Simulation summary

We ran HSE06 hybrid DFT on CsCl-type ScRh and found that its a is 3.205 Å. When it is measured, a = 3.206 Å (CsCl type).
When RbBa2P5O15 (Pc) is calculated with r2SCAN+D4, the a is 8.672 Å, the lattice constant b is 7.296 Å, the lattice parameter c is 13.853 Å and the lattice angle β is 128.43 °.
We ran HSE06 hybrid DFT on yttrium tetraboride (YB4) (P4/mbm) and found that its a is 7.085 Å and its lattice parameter c is 4.000 Å. In the lab, YB4 (P4/mbm) shows a = 7.098, c = 4.018 Å (UB4 type, 298 K).
When beta-germanium disulphide is calculated with HSE06 hybrid DFT, the a is 6.816 Å, the lattice constant b is 16.416 Å, the lattice parameter c is 13.051 Å and the lattice angle β is 92.35 °. Experimentally, GeS2 (P21/c) has a = 6.695, b = 16.037, c = 11.423 Å (monoclinic layered, single crystal, 300 K, single-crystal X-ray diffraction, on the paper's own axes).
When cubic Laves phase ZrCr2 is calculated with RPBE, the a is 7.186 Å. Experimentally, ZrCr2 (Fd-3m) has a = 7.193 Å (MgCu2 type).
We ran r2SCAN0 on trigonal caesium bismuth bromide and found that its a is 8.022 Å and its lattice parameter c is 9.914 Å. Experimentally, Cs3Bi2Br9 (P-3m1) has a = 7.98, c = 9.87 Å (powder X-ray diffraction).
When CsBiGeS4 (P21/c) is calculated with PBE+D3, the a is 6.539 Å, the lattice constant b is 6.800 Å, the lattice parameter c is 19.048 Å and the lattice angle β is 111.47 °.
When Mo (Im-3m) is calculated with HSEsol, the a is 3.118 Å. In experiments on Mo (Im-3m), a = 3.14 Å.
When YNiSi3 (Cmmm) is calculated with vdW-DF-cx, the a is 3.916 Å, the lattice constant b is 20.927 Å and the lattice parameter c is 3.927 Å. Experiment gives it a = 3.93, b = 21.021, c = 3.96 Å (single crystal, single-crystal X-ray diffraction, on the paper's own axes).
We ran PBE+D3 on δ-titanium(II) hydride and found that its a is 4.356 Å. As measured, TiH2 (Fm-3m) has a = 4.454 Å (high-temperature form, above 37 C).
When Ti3O5(OH)2 (C2/m) is calculated with HSE06 hybrid DFT, the a is 16.288 Å, the lattice constant b is 3.726 Å, the lattice parameter c is 9.405 Å and the lattice angle β is 99.63 °.
We ran r2SCAN meta-GGA on mercury thiochromite (HgCr2S4) (Fd-3m) and found that its a is 10.307 Å. Experiment gives it a = 10.206 Å (spinel).